We ran MACE-MPA-0 (machine-learned potential) on C₂VZr in R3m, No. 160 and found that its formation energy per atom is -0.10 eV atom⁻¹.

We ran BLYP on C₄HfTi₃ in P4/mmm, No. 123 and found that its formation energy per atom is -0.94 eV atom⁻¹.

When NiAs-type VP in P63/mmc is calculated with PBEsol, the formation energy per atom is -0.93 eV atom⁻¹. When it is measured, the formation enthalpy is -255.2 kJ/mol (298 K).

When Pt₂Sr in Fd3̄m, No. 227 is calculated with PBE, the formation energy per atom is -0.88 eV atom⁻¹.

We ran PBEsol on BGaP₂ in P3m1, No. 156 and found that its formation energy per atom is -0.15 eV atom⁻¹.

We ran PBEsol on HgZnSe2 in P3m1 and found that its formation energy per atom is -0.40 eV atom⁻¹.

When AgCuPt₂ in P4/mmm, No. 123 is calculated with MACE-MPA-0 (machine-learned potential), the formation energy per atom is 0.00 eV atom⁻¹.

When cristobalite-type AsBO₄ is calculated with r²SCAN+D3(BJ) (remark: doubtful: it includes the strain energy of another functional's geometry), the formation energy per atom is -1.80 eV atom⁻¹.

When B₆Hf₂V in R3̄m, No. 166 is calculated with TPSS (remark: doubtful: it includes the strain energy of another functional's geometry), the formation energy per atom is -0.91 eV atom⁻¹.

We ran PBEsol on IrRu in P4/mmm, No. 123 and found that its formation energy per atom is -0.03 eV atom⁻¹.

When CdHgS₂ in P3m1, No. 156 is calculated with PBE, the formation energy per atom is -0.43 eV atom⁻¹.

When Ir₃Zr in P6₃/mmc, No. 194 is calculated with PW91, the formation energy per atom is -0.71 eV atom⁻¹.

When Ca₄OSe₃ in Pm3̄m, No. 221 is calculated with LDA, the formation energy per atom is -2.15 eV atom⁻¹.

When cubic Nb₃Sn is calculated with r2SCAN, the formation energy per atom is -0.23 eV atom⁻¹. In the lab, NbSn0.3333 (alloy, Pm-3n) shows a formation enthalpy of -0.1678 eV/atom (298 K, Knudsen effusion mass spectrometry at high temperature).

When AgGa₂Ti in P6̄m2, No. 187 is calculated with r2SCAN, the formation energy per atom is -0.20 eV atom⁻¹.

We ran RPBE on shandite-type In₂Ni₃S₂ (remark: doubtful: it includes the strain energy of another functional's geometry) and found that its formation energy per atom is -0.28 eV atom⁻¹.

We ran SevenNet-0 (machine-learned potential) on Al₃CoCu in P3m1, No. 156 and found that its formation energy per atom is -0.42 eV atom⁻¹.

When Al₄Ba in I4/mmm, No. 139 is calculated with RPBE, the formation energy per atom is -0.24 eV atom⁻¹. In the lab, it shows a formation enthalpy of -28 kcal/mol (298 K).

We ran r2SCAN on A15 V3Sn in Pm-3n and found that its formation energy per atom is -0.11 eV atom⁻¹. Experiment gives it a formation enthalpy of -66.9 kJ/mol (cubic, 298 K).

When Cd₂SeTe₂Zn in I4̄m2, No. 119 is calculated with PET-OMat-S (machine-learned potential), the formation energy per atom is -0.51 eV atom⁻¹.

We ran r2SCAN on Ru₃Ta₂Ti in P4/mmm, No. 123 and found that its formation energy per atom is -0.51 eV atom⁻¹.

We ran PBEsol+D3 on Cl₃CsZn in Pm3̄m, No. 221 and found that its formation energy per atom is -1.64 eV atom⁻¹.

We ran WC on rock-salt TiC in Fm-3m and found that its formation energy per atom is -0.94 eV atom⁻¹. As measured, TiC (Fm-3m) has a formation enthalpy of -43.9 kcal/mol (cubic face-centered).

We ran LDA on AuCu3-type Pt₃Y and found that its formation energy per atom is -1.02 eV atom⁻¹. Experimentally, it has a formation enthalpy of -348 kJ/mol (give or take 0.021, by direct synthesis calorimetry).

We ran PBE on LiGaAs in P63/mmc (remark: doubtful: it includes the strain energy of another functional's geometry) and found that its formation energy per atom is -0.32 eV atom⁻¹.

We ran r2SCAN on CaP₂Pb₂ in P3̄m1, No. 164 and found that its formation energy per atom is -0.63 eV atom⁻¹.

When HfTiNbN3 in I4mm is calculated with PBE+rVV10L (remark: doubtful: it includes the strain energy of another functional's geometry), the formation energy per atom is -1.60 eV atom⁻¹.

We ran PBEsol on Al₂NbTi in I4̄m2, No. 119 and found that its formation energy per atom is -0.33 eV atom⁻¹.

When CRuZr₂ in P6₃/mmc, No. 194 is calculated with PBE (remark: doubtful: it includes the strain energy of another functional's geometry), the formation energy per atom is -0.53 eV atom⁻¹.

We ran WC on CuScSn in F4̄3m, No. 216 (remark: doubtful: it includes the strain energy of another functional's geometry) and found that its formation energy per atom is -0.61 eV atom⁻¹.

We ran PBE on Li3Au in Fm-3m and found that its formation energy per atom is -0.41 eV atom⁻¹.

We ran LDA on Heusler InPd₂Sc and found that its formation energy per atom is -0.88 eV atom⁻¹.